trigonal InAl$_2$Bi$_3$ (P3m1) / DFT-r2SCAN / V/N: 34.6 Å³/atom
tetragonal ordered Sn$_{0.5}$Ge$_{0.5}$O$_2$ (I-4m2) / rigid-ion Morse (force field) / V/N: 11.7 Å³/atom
tetragonal ordered PbS$_{0.25}$Se$_{0.75}$ (P4/mmm), -1.5% [001] uniaxial strain / GFN1-xTB (tight binding) / strain energy: 5.286 meV per atom / uniaxial normal stress (compression negative): -4.641 GPa
OsSi (Pm-3m) / DFT (LDA) / density of states N(E) averaged over approximately E$_F$ ± 0.2 eV: 0.140 states/eV per atom / E − E(P213): -8.69 meV per atom
rock-salt PbS, sheared by +2.4% between the [001] and [110] axes / DFT-PBE (remark: without LO-TO splitting) / highest Γ-point phonon frequency: 53 1/cm [experiment: unstrained PbS (Fm-3m): highest zone-centre phonon = 65 cm⁻¹ (at 300 K)]
WSSe, two-dimensional structure, uniaxial strain of +3% in the sheet plane, transverse to the shortest primitive vector / revPBE (remark: doubtful) / hole eff. mass (directional harmonic avg.): 0.416 m_e
InGa4AlN6 (Cm), +1% uniaxial strain along [100] / HSE06@PBE / calculated E$_{gap}$: 2.87 eV
cubic TlCl (Fm-3m) / PET-MAD-S 1.6 (machine-learned potential) / V/N: 33.4 Å³/atom [experiment: TlCl (Pm-3m): volume = 29.68 Å³/atom (diffraction)]
orthorhombic Na$_{12}$Au$_2$CuAgO$_8$ (Amm2), (001) in-plane biaxial strain of -1% / DFT-PBE / strain energy: 1.025 meV per atom / average in-plane stress (σ$_{xx}$ + σ$_{yy}$)/2 (tensile > 0): -0.917 GPa
trigonal HfTi$_3$AlN$_3$ (P-3m1), -1% [0001] uniaxial strain / CHGNet 0.3.0 (machine-learned potential) / strain energy: 0.447 meV per atom / uniaxial normal stress (compression negative): -0.985 GPa
tetragonal ordered MgSe$_{0.25}$Te$_{0.75}$ (P-4m2), (100) in-plane biaxial strain of -0.75% / HSE06@PBE / calculated E$_{gap}$: 2.97 eV
hexagonal ThCo$_5$ (P6/mmm) / DFT-r2SCAN / magnetization M: 1.14 μB/atom [experiment: saturation moment per atom = 0.783 μB (0 K)]
rhombohedral Ti$_8$C$_5$ (R-3m) / DFT-PBE / density of states N(E) averaged over approximately E$_F$ ± 0.4 eV: 0.510 states/eV per atom
tetragonal NiPt$_6$Si (P4/mmm) / WC / density of states N(E) averaged over approximately E$_F$ ± 0.4 eV: 1.116 states/eV per atom
orthorhombic AgNa$_4$Cl$_5$ (Immm) / DFT-PBEsol / a-axis lattice constant: 3.951 Å / b: 5.561 Å / c-axis lattice parameter: 19.56 Å / ρ$_{calc}$: 2.914 g/cm³ / average distance from each atom to its closest neighbor: 2.760 Å / shortest Cl–neighbor distance in the first coordination shell: 2.733 Å
Sn2SSe3, sheet / DFT-PBEsol (remark: doubtful: it includes the strain energy of another functional's geometry) / E$_{form}$: -0.36 eV/atom
rhombohedral CdSnS$_2$ (R3m) / r2SCAN+rVV10 / E$_{form}$: -0.45 eV/atom
GeC3O8 (C2) / AM05 / V/N: 9.0 Å³/atom
rhombohedral Ag$_3$SbO$_3$ (R3c) / mBJ / electron effective mass m*: 1.54 m_e
trigonal ordered In$_{0.5}$Ga$_{0.5}$Sb (P3m1), constrained to the InAlSb$_2$ lattice / PET-OMat-S (machine-learned potential) / bulk modulus B$_0$: 40 GPa
Hf2PtS2Se4 (P3m1) / PBE0 / calculated E$_{gap}$: 1.46 eV
cubic LiAgIn$_2$ (F-43m) / PET-MAD-S 1.6 (machine-learned potential) / frequency of the lowest Γ-point optical mode (negative values denote imaginary frequencies): 59.75 1/cm
monoclinic Ba$_4$InNbO$_8$ (C2/m), (100) in-plane biaxial strain of +1% / DFT-r2SCAN / a-axis lattice constant: 13.98 Å / b: 4.184 Å / c-axis lattice parameter: 8.444 Å / ρ$_{calc}$: 6.245 g/cm³ / average distance from each atom to its closest neighbor: 2.221 Å / shortest In–neighbor distance in the first coordination shell: 2.092 Å
rhombohedral PbZrO$_3$ (R3m) / DFT-PBE / V/N: 15.1 Å³/atom [experiment: PbZrO3 (Pbam): volume = 14.27 Å³/atom (100 K, diffraction)]